PuCeO4 (R-3m); HSE06; calculated least direct gap 2.88 eV
MnCuSbO6 (P4_2nm); r2SCAN+U; calculated least direct gap 0.76 eV; calculated band gap with spin-orbit coupling 0.59 eV
Y4Te3Se4 (C2/m); HSE06; calculated least direct gap 2.22 eV; calculated band gap with spin-orbit coupling 1.98 eV; calculated least direct gap with spin-orbit coupling 2.11 eV
LiCd4F10 (C2/m); HSE06; calculated least direct gap 3.52 eV
Er2BaSe4 (Pnma); HSE06 (remark: 4f levels left out); calculated least direct gap 2.10 eV
PtMgLa2O6 (P2_1/c); GW (G₀W₀@r2SCAN); calculated least direct gap 4.21 eV; quasiparticle weight at valence top 0.77; quasiparticle weight at conduction bottom 0.79; calculated band gap with spin-orbit coupling 4.11 eV; calculated least direct gap with spin-orbit coupling 4.11 eV
PuFeAcO6 (P312); HSE06; calculated least direct gap 2.58 eV
Ag3KTe2 (C2/m); HSE06; calculated least direct gap 1.00 eV; calculated band gap with spin-orbit coupling 0.80 eV; calculated least direct gap with spin-orbit coupling 0.85 eV
Ag2Zr(SeO3)2F2 (Cmce); r2SCAN; calculated least direct gap 2.54 eV; vs lab value: band gap = 3.12 eV (powder, 295 K, diffuse reflectance)
Cu3K2Ge5O14 (P-1); HSE06; calculated least direct gap 3.75 eV
C10H16ClNO4 (P2_1/m); HSE06; calculated least direct gap 5.29 eV; calculated band gap with spin-orbit coupling 5.20 eV
Bi4La2O9 (C2); GW (G₀W₀@r2SCAN); calculated least direct gap 2.86 eV; quasiparticle weight at valence top 0.75; quasiparticle weight at conduction bottom 0.80; calculated band gap with spin-orbit coupling 2.69 eV; calculated least direct gap with spin-orbit coupling 2.80 eV
N2O4 (P-1); HSE06; calculated least direct gap 4.01 eV; calculated band gap with spin-orbit coupling 4.01 eV
CsLiPuCl4 (P21/m); HSE06; calculated least direct gap 1.30 eV
CaAs4 (P4_12_12); HSE06; calculated least direct gap 1.78 eV; calculated band gap with spin-orbit coupling 1.72 eV
CaK2GeCl6 (R3); HSE06; calculated least direct gap 4.84 eV; calculated band gap with spin-orbit coupling 4.80 eV